DFT-r2SCAN run on Hf₂Mn₃Ga (space group #194), (101̄0) surface plane, slab thickness = 4.2 Å finished: average nearest-neighbor distance = 2.573 Å, film thickness (nucleus to nucleus) = 3.586 Å, minimum distance between any two atoms = 2.354 Å
DFT-r2SCAN run on YbCd₂Sb₂ (space group #164) finished: cell parameter a = 4.665 Å, unit-cell parameter c = 7.544 Å [lab value: a = 4.651 Å (single crystal, single-crystal X-ray diffraction)]
PET-MAD-S 1.6 (machine-learned potential) run on W₆Mo (space group #69), (0 0 1) surface plane, slab thickness = 15.6 Å finished: E_surf = 3.5 J/m²
HISS run on Ca₂CdI₆ (space group #12), nanosheet, N = 2 layers finished: valence band maximum below the vacuum level = 7.6 eV
DFT-r2SCAN run on Nb₂MoSi₂ (space group #127) finished: elastic stiffness c33 = 308.7 GPa, elastic stiffness c44 = 154.9 GPa, VRH Poisson's ratio = 0.249, longitudinal sound speed in the polycrystalline material = 7.305 km/s, transverse elastic wave velocity in the polycrystal = 4.225 km/s, ΘD (elastic) = 562.2 K
DFT (LDA) run on SrRhGe3 (space group I4mm), (100) surface, 4.4 Å film finished: density of states within about 0.2 eV of the Fermi energy = 0.692 states/eV per atom
WC run on SrCaMg₄As₂P₂ (space group #65) (remark: doubtful: it includes the strain energy of another functional's geometry) finished: ΔH_mix relative to SrMg₂AsP (Cmmm) and CaMg₂AsP (Cmmm) = 1.396 meV/atom
DFT-r2SCAN run on Li₂IrSi₃ (space group #194), neutral Si antisite on the Li site (Si_Li), 36-atom cell, μi = μi(pure element) finished: ΔEf = 2.1 eV
PET-OMat-S (machine-learned potential) run on Ir₅Pt (space group #65), (0 1 0) surface plane, slab thickness = 5.8 Å finished: E_surf = 3.0 J/m²
DFT-r2SCAN run on WV2O6 (space group P42/mnm), Mn substituting for W, 1 in 4 finished: density of states within about 0.4 eV of the Fermi energy = 0.362 states/eV per atom, near-EF spin polarization = 99.31 %, net magnetic moment of the simulation cell (spin only) = 17 μ_B, highest spin moment of any atom = 3.752 μ_B
HISS run on Pt5Zn4Ga (space group P4/mmm), (101) surface, 11.2 Å film finished: density of states within about 0.2 eV of the Fermi energy = 0.249 states/eV per atom
N12 run on Ru6TaMo5Ni4 (space group Fmm2) (remark: doubtful: it includes the strain energy of another functional's geometry) finished: ΔH_mix relative to Ru₃Mo₃Ni₂ (P4mm) and Ru₃Ta₃Ni₂ (P4mm) = -5.353 meV/atom